{"compound": "Co6Si2B", "space_group": "P-62m", "method": "r2SCAN", "total magnetic moment per atom [Bohr magnetons per atom]": 0.00}
{"compound": "Hg2CdO2(SO4)", "space_group": "P-1", "method": "r2SCAN+rVV10", "volume per atom [Å^3/atom]": 14.4, "expt.": "volume 14.59 Å³/atom (diffraction)"}
{"compound": "Hf2Ta2Rh", "space_group": "I4/mmm", "method": "r2SCAN", "calculated density [g/cc]": 14.91, "energy relative to the most stable decomposition products [meV atom⁻¹]": 18, "atomization energy per atom [eV atom⁻¹]": 7.19, "N(E_F) [per eV per atom]": 0.93}
{"compound": "Ba3CdGa", "space_group": "Cmcm", "method": "r2SCAN+rVV10", "total magnetic moment per atom [Bohr magnetons per atom]": 0.00}
{"compound": "AlTe", "space_group": "R-3m", "method": "G0W0 from r2SCAN (with r2SCAN's spin-orbit coupling added)", "smallest direct bandgap in single-shot GW (G₀W₀) with spin–orbit effects [eV]": 2.78, "calculated energy of the minimum direct gap above E_g in G₀W₀ with SO coupling [eV]": 1.13}
{"compound": "BaPd4Sn2", "space_group": "I4/mcm", "method": "r2SCAN", "volume per atom [Å^3/atom]": 21.0}
{"compound": "zirconium tungstate", "space_group": "P2_13", "method": "r2SCANh", "electronic contribution to the dielectric constant": 3.25, "lowest zone-centre optical mode frequency [cm^-1]": 40, "highest Γ-point phonon frequency including LO–TO splitting [cm^-1]": 1055}
{"compound": "AgCuZnSnTe4", "space_group": "I-4", "method": "r2SCAN", "E_form [eV atom⁻¹]": -0.27}